First-principles data

Task: estimate the hybrid DFT (HSE06) result for Zn2In (space group Pmmn).
Answer: theoretical band gap Eg 0.00 eV

Task: estimate the optB88-vdW result for SrCuPtGa2 (space group I-4m2).
Answer: theoretical band gap Eg 0.00 eV

Q: What does hybrid DFT (HSE06) give for SrTaNO2 (space group P4mm)?
A: The theoretical band gap Eg is 2.65 eV.
As measured, SrTaNO2 (alloy, I4/mcm) has a band gap of 2.16 eV (diffuse reflectance).

Q: What does optB88-vdW give for NaIrF6 (space group R-3) (uniaxial strain ∥ [1-100]: +3%)?
A: The theoretical band gap Eg is 0.00 eV.

Q: What does hybrid DFT (HSE06) give for InTaO4 (space group C2/m)?
A: The theoretical band gap Eg is 5.18 eV.

Task: estimate the r²SCANh result for Au2InAlS2Se2 (space group C2) (-3% isotropic strain within the (010) plane).
Answer: theoretical band gap Eg 2.71 eV

Task: estimate the DFT-LDA result for LaCuPb (space group P6_3mc) (using the LaAgPb cell parameters).
Answer: theoretical band gap Eg 0.00 eV

Q: What does DFT (PBEsol) give for LaCd (space group R-3m)?
A: The theoretical band gap Eg is 0.00 eV.

Q: What does PBE0 give for MgSn4Se5 (space group C2/m) (using the MgPb4Se5 cell parameters)?
A: The theoretical band gap Eg is 1.03 eV.

Task: estimate the r²SCAN+D4 result for Cu3PS4 (space group Pmn2_1) (+0.8% isotropic strain within the (001) plane).
Answer: theoretical band gap Eg 1.37 eV

Q: What does DFT-LDA give for V2MoSi (space group P4_2/mmc)?
A: The theoretical band gap Eg is 0.00 eV.

Q: What does SG4 give for B2AsN (space group P-4m2) (under an applied pressure of 4 GPa)?
A: The theoretical band gap Eg is 0.00 eV.

Q: What does DFT (r2SCAN) give for Li3ClI2 (space group Imm2) (-1.5% isotropic strain within the (001) plane)?
A: The theoretical band gap Eg is 4.72 eV.

Q: What does hybrid DFT (HSE06) give for Cu (space group Fm-3m) (under uniaxial strain of +2% in the [001] direction, other dimensions fixed)?
A: The theoretical band gap Eg is 0.00 eV.
Measurements on unstrained Cu (Fm-3m) find a band gap of 0 eV (a metal, no gap).

Q: What does HSEsol give for Hf2ZrIr6Pt3 (space group C2/m)?
A: The theoretical band gap Eg is 0.00 eV.

Q: What does hybrid DFT (HSE06) give for Pb2CdSnTe4 (space group P4mm)?
A: The theoretical band gap Eg is 0.00 eV.

Task: estimate the hybrid DFT (HSE06) result for Hg5S2Te3 (space group Imm2).
Answer: theoretical band gap Eg 0.00 eV

Task: estimate the hybrid DFT (HSE06) result for WTi2MoC4 (space group R3m).
Answer: theoretical band gap Eg 0.00 eV

Q: What does hybrid DFT (HSE06) give for YZrIr2Al (space group I-4m2) (under uniaxial strain of +2.4% in the [001] direction, other dimensions fixed)?
A: The theoretical band gap Eg is 0.00 eV.

Q: What does CAM-B3LYP give for Zn5S4Te (space group P3m1)?
A: The theoretical band gap Eg is 3.88 eV.

Q: What does GW (G0W0 from r²SCAN) give for TiOsTe (space group F-43m)?
A: The theoretical band gap Eg is 0.75 eV.

Task: estimate the DD-r²SCANH+SOC result for K2ThGeSeS3 (space group Pm) (using the K2ThSnSeS3 cell parameters).
Answer: theoretical band gap Eg 3.11 eV

Q: What does r²SCAN+SOC give for Ga3AlN2Sb2 (space group R3m)?
A: The theoretical band gap Eg is 0.00 eV.

Task: estimate the DFT (PBEsol) result for infinite-layer CaCuO2 (biaxially strained by +1.6% in the (110) plane, cell otherwise fixed).
Answer: theoretical band gap Eg 0.00 eV
In the lab, unstrained CaCuO2 (P4/mmm) shows a band gap of 1.5 eV.